Calculated properties

## Nb$_{2}$GaC (space group R3m)
r2SCAN results
N(E) within ~0.2 eV of E$_{F}$: 0.379 states/eV per atom
mean carrier speed at the Fermi energy: 5.024 10⁵ m/s
orientationally averaged unscreened plasma frequency: 4.746 eV
intraband plasma energy for polarisation parallel to the basal plane: 5.552 eV
Drude plasma frequency for light polarized along c: 2.437 eV
direction-averaged ρλ: 12.91 10⁻¹⁶ Ω m²

## δ-GaSe (space group P6$_{3}$mc), uniaxial [1-100] strain of -1%
r²SCAN+D3(BJ) results
average volume per atom: 24.4 Å³/atom
measured: unstrained GaSe (P63mc): volume 24.41 Å³/atom (diffraction)

## Cd5SSeTe3 (space group R3m, rhombohedral), uniaxial strain ε = +0.8% along [0001]
HSE06 results
calculated E$_{g}$: 0.95 eV

## Cs2SeI4 (space group I4/mmm), -1.2% biaxial strain in the (001) plane
r2SCAN results
relative change in the (001) interplanar spacing: 0.979 %

## IrGe$_{2}$ (space group Pnnm)
PBEsol results
lowest zone-centre optic mode frequency (negative when imaginary): 56.31 cm-1

## K$_{4}$IBrCl$_{2}$F$_{4}$ (space group Amm2)
r2SCAN results
unit-cell parameter a: 5.410 Å
b lattice parameter: 5.413 Å
unit-cell parameter c: 19.70 Å
mass per unit volume: 2.937 g/cm³
mean NN distance: 2.446 Å
minimum first-shell distance around Cl: 2.229 Å

## Rb$_{2}$HfCl$_{6}$ (space group R-3)
PBEsol results
mass per unit volume: 3.625 g/cm³
mean NN distance: 2.686 Å
unit-cell parameter a: 7.142 Å
unit-cell parameter c: 17.49 Å
mean Hf-site bond distance (CN = 6): 2.441 Å

## Ti$_{4}$BN$_{3}$ (space group Pm-3m)
PBEsol results
lowest zone-centre optic mode frequency (negative when imaginary): 274.1 cm-1
electron-phonon coupling parameter: 0.557
electronic MFP λ$_{e}$ (T = 300 K): 6.258 nm

## CsCuC$_{2}$ (space group P4/mmm)
HSE06 results
remark: doubtful
hole effective mass (harmonic mean over directions): 0.983 m_0

## CuAgHgSnSe4 (space group I-4)
WC results
remark: doubtful: it includes the strain energy of another functional's geometry
enthalpy of mixing ΔH$_{mix}$ from the I-42m end members Cu$_{2}$HgSnSe$_{4}$ and Ag$_{2}$HgSnSe$_{4}$: -3.083 meV atom⁻¹

## ZrCu$_{2}$Ge$_{2}$ (space group I4/mmm)
MACE-MPA-0 (machine-learned potential) results
Hill shear modulus: 44.92 GPa
isotropic Young's modulus in the Voigt–Reuss–Hill (VRH) scheme: 121.1 GPa
stiffness matrix element C11: 177.4 GPa
stiffness matrix element C12: 118.2 GPa
stiffness matrix element C13: 104.1 GPa
stiffness matrix element C33: 186.8 GPa

## MgCd3Se2Te2 (space group Cmm2)
LAK results
remark: doubtful: it includes the strain energy of another functional's geometry
ΔH$_{f}$: -0.81 eV atom⁻¹

## 4H-SnS2 (space group P63mc), +2% biaxial strain in the (0001) plane
r²SCAN+D3(BJ) results
lowest zone-centre optic mode frequency (negative when imaginary): 27.38 cm-1
mean κ$_{lat}$ (T = 300 K): 8.697 W/m·K
lattice thermal conductivity κ$_{⊥}$ (normal to c) at 300 K: 12.09 W/m·K
lattice contribution to the c-axis thermal conductivity at 300 K: 1.921 W/m·K
isotropic average of the lattice thermal conductivity tensor at 300 K in the absence of isotopic disorder: 8.848 W/m·K
measured: SnS2 (P-3m1): thermal conductivity 3.45 W/(m K) (nanostructure, 16 nm, in the basal plane, 295 K, microfabricated thermoelectric measurement platform)

## Cu$_{2}$InGaS$_{4}$ (space group I-4), uniaxial [110] strain of +0.75%
r2SCAN results
remark: without LO-TO splitting
top zone-centre optical mode: 340 cm-1

## monoclinic Ag$_{2}$CO$_{3}$
r2SCAN results
bulk modulus: 67 GPa

## AgInSn (space group P63mc)
LDA results
N(E) within ~0.2 eV of E$_{F}$: 0.434 states/eV per atom

## K$_{2}$SiN$_{2}$ (space group I4/mmm)
PBEsol+D3(BJ) results
average volume per atom: 20.0 Å³/atom

## Mg2CdZnS4 (space group P-4m2)
HSE06 results
conduction-band effective mass: 0.23 m_0

## Cr$_{4}$PtGaS$_{8}$ (space group F-43m)
HSE12s results
maximum site-projected spin moment: 3.047 μB

## TiPtSi (space group F-43m), +0.5% biaxial strain in the (001) plane
PET-MAD-S 1.6 (machine-learned potential) results
mean κ$_{lat}$ (T = 300 K): 36.19 W/m·K
lattice thermal conductivity κ$_{⊥}$ (normal to c) at 300 K: 36.27 W/m·K
lattice contribution to the c-axis thermal conductivity at 300 K: 36.02 W/m·K
isotropic average of the lattice thermal conductivity tensor at 300 K in the absence of isotopic disorder: 37.51 W/m·K

## MgLaScIn (space group F-43m)
WC results
N(E) within ~0.2 eV of E$_{F}$: 0.838 states/eV per atom
mean carrier speed at the Fermi energy: 2.560 10⁵ m/s

## omega-phase Nb, uniaxial [1-100] strain of -1.5%
PET-OMAD-S (machine-learned potential) results
lowest zone-centre optic mode frequency (negative when imaginary): -184.4 cm-1

## RuAl (space group P2$_{1}$3), in the unit cell of PtAl
LDA results
N(E) within ~0.2 eV of E$_{F}$: 0.804 states/eV per atom

## ordered PtSe$_{1.5}$Te$_{0.5}$ (space group P3m1), uniaxial [1-100] strain of -2%
r²SCAN+rVV10 results
calculated E$_{g}$: 0.00 eV

## YScCu2Ga2 (space group P-3m1), at 3 GPa
HSE06 results
remark: without LO-TO splitting
top zone-centre optical mode: 247 cm-1

## HfSn$_{2}$Se$_{6}$ (space group C2/m)
r²SCAN+rVV10 results
remark: doubtful: it includes the strain energy of another functional's geometry
ΔH$_{f}$: -0.77 eV atom⁻¹

## GaNbO$_{4}$ (space group I-4)
r2SCAN results
lowest zone-centre optic mode frequency (negative when imaginary): 14.05 cm-1

## LiRh$_{2}$Al (space group Fm-3m)
PET-OMat-S (machine-learned potential) results
ΔH$_{f}$: -0.67 eV atom⁻¹

## BaSr$_{3}$Co$_{2}$Pd$_{2}$N$_{2}$ (space group Fmmm)
SG4 results
average volume per atom: 20.3 Å³/atom

## Sn$_{2}$Ge$_{4}$SeTe$_{5}$ (space group P3m1)
HISS results
conduction-band effective mass: 0.21 m_0

## Ni$_{4}$ZnAs$_{3}$ (space group P-6m2)
r2SCAN results
ΔH$_{f}$: -0.23 eV atom⁻¹

## TiCoAl (space group I4mm), uniaxial [001] strain of -1.5%
LDA results
N(E) within ~0.2 eV of E$_{F}$: 0.905 states/eV per atom
mean carrier speed at the Fermi energy: 2.339 10⁵ m/s
strain energy per atom: 1.170 meV atom⁻¹
uniaxial stress (tension positive): -1.606 GPa